1. MnFe6Si [Cmmm, no. 65]: r2SCAN atomic volume 11.6 Å^3/atom
2. NaSi3BO8 [P21]: r2SCAN+rVV10 atomic volume 11.8 Å^3/atom [expt.: NaSi3BO8 (P-1): volume 11.33 Å³/atom (diffraction)]
3. Cu2HgSiO4 [I-42m, no. 121]: r2SCAN+rVV10 atomic volume 11.9 Å^3/atom
4. CsPdCu4AuP2 [P4/mmm, no. 123]: r2SCAN atomic volume 19.1 Å^3/atom
5. K2Y4Sn2S11 [P4/ncc]: r2SCAN+rVV10 atomic volume 27.2 Å^3/atom
6. CaZnPbAs2 [R-3m, no. 166]: rev-vdW-DF2 atomic volume 24.9 Å^3/atom
7. RbAl6O2N5 [P-4m2, no. 115]: r2SCAN+rVV10 atomic volume 11.4 Å^3/atom
8. Ta20Si13 [C2/c]: r2SCAN atomic volume 15.7 Å^3/atom
9. 1T-manganese dioxide: r2SCAN+U atomic volume 11.1 Å^3/atom [expt.: MnO2 (P42/mnm): volume 9.25 Å³/atom (diffraction)]
10. Ni2Ga2Ge [P-3m1, no. 164]: r2SCAN atomic volume 13.7 Å^3/atom
11. Ni2Pt [P2/m, no. 10]: r2SCAN atomic volume 12.4 Å^3/atom
12. ThRu3 [Cmcm]: r2SCAN atomic volume 18.1 Å^3/atom
13. ZrAs (zirconium monoarsenide) [Cmcm, no. 63]: r2SCAN atomic volume 19.7 Å^3/atom [expt.: ZrAs (P63/mmc): volume 20.16 Å³/atom (diffraction)]
14. defect stannite cadmium indium telluride: r2SCAN+rVV10 atomic volume 35.1 Å^3/atom [expt.: CdIn2Te4 (I-4): volume 34.10 Å³/atom (diffraction)]
15. Ti5N6 [C2/m]: r2SCAN atomic volume 10.1 Å^3/atom
16. Mn31OsN32 [Pm-3m, no. 221]: r2SCAN atomic volume 9.2 Å^3/atom